{"formula": "Al5NiHf", "sg": "P4/mmm", "xc": "r²SCAN", "lattice constant a [Å]": 4.097, "lattice constant c [Å]": 6.635}
{"formula": "ZrTi3V2Si6", "sg": "Pm", "xc": "r²SCAN", "lattice constant a [Å]": 4.212, "lattice constant b [Å]": 3.850, "lattice constant c [Å]": 10.66}
{"formula": "AuCsTe", "sg": "Pmma", "xc": "HSE", "lattice constant a [Å]": 6.338, "lattice constant b [Å]": 5.432, "lattice constant c [Å]": 7.363, "observed": "a = 6.211, b = 5.327, c = 7.172 Å (diffraction, on the paper's own axes)"}
{"formula": "Sr4BiP2", "sg": "I-42d", "xc": "GGA-PBEsol", "lattice constant a [Å]": 9.490, "lattice constant c [Å]": 9.378}
{"formula": "ZnMg3Si2O8", "sg": "P-3m1", "case": "In on the Si site (In_Si), 1 of 6 replaced", "xc": "r²SCAN", "lattice constant a [Å]": 5.934, "lattice constant c [Å]": 4.885, "mean distance from the doped site to its 4 nearest neighbours [Å]": 2.040, "change in volume per atom [%]": 2.360}
{"formula": "Mo3W5Ta", "sg": "P-1", "case": "Hf on the Ta site (Hf_Ta), 1 of 4 replaced", "xc": "r²SCAN", "lattice constant a [Å]": 5.273, "lattice constant b [Å]": 7.116, "lattice constant c [Å]": 8.247, "mean distance from the doped site to its 8 nearest neighbours [Å]": 2.797, "change in volume per atom [%]": 0.383}
{"formula": "SnGa3Ni4Sr2", "sg": "C222", "xc": "GGA-PBEsol", "lattice constant a [Å]": 6.039, "lattice constant b [Å]": 6.077, "lattice constant c [Å]": 9.775}
{"formula": "AgCd2GaO4", "sg": "I-42m", "xc": "r²SCAN", "lattice constant a [Å]": 5.182, "lattice constant c [Å]": 8.829, "density [g/cm³]": 6.534, "mean distance to the nearest neighbour [Å]": 2.000, "shortest distance between two atoms [Å]": 1.848}